First-principles data

compound & space group & case & functional & atomic volume [A^3/atom] & experiment \\
\hline
InVO3 & Pcca & - & r2SCAN+U & 11.8 & - \\
PtSi$_2$As$_4$ & P$\bar{3}$ & - & r2SCAN+rVV10 & 21.1 & - \\
SrC$_2$ & R$\bar{3}$m & - & r2SCAN & 16.6 & SrC2 (I4/mmm): volume = 19.09 Å³/atom (diffraction) \\
Hf$_4$VC$_3$S$_2$ & P$\bar{3}$m1 & - & PBEsol & 13.4 & - \\
ErMn$_2$Si$_2$ & I4/mmm & - & r2SCAN & 15.5 & - \\
WP$_2$Se$_7$ & R$\bar{3}$m & - & r2SCAN+rVV10 & 22.4 & - \\
Au$_4$MoTe$_4$ & P1 & - & r2SCAN+rVV10 & 24.0 & - \\
Cs4WS5 & P21/m & - & r2SCAN & 41.7 & - \\
CdGa$_2$Te$_4$ & P$\bar{4}$2$_1$m & - & r2SCAN & 32.6 & CdGa2Te4 (I-4): volume = 31.32 Å³/atom (diffraction) \\
NiCu$_4$P$_3$ & Cc & no spin & r2SCAN+rVV10 & 13.3 & - \\
MnInGaAlO$_6$ & P1 & - & r2SCAN & 11.3 & - \\
K$_2$Fe$_2$TiO$_6$ & C222$_1$ & - & r2SCAN & 17.6 & - \\
BaRe$_2$O$_7$ & C2/c & - & r2SCAN & 12.6 & - \\
Cu$_3$SF & P2$_1$3 & - & r2SCAN+rVV10 & 14.0 & - \\
FeInHf$_2$O$_6$ & P2$_1$/c & - & r2SCAN+U & 13.5 & - \\
Ba2PdHfO6 & Fm-3m & - & r2SCAN & 13.6 & - \\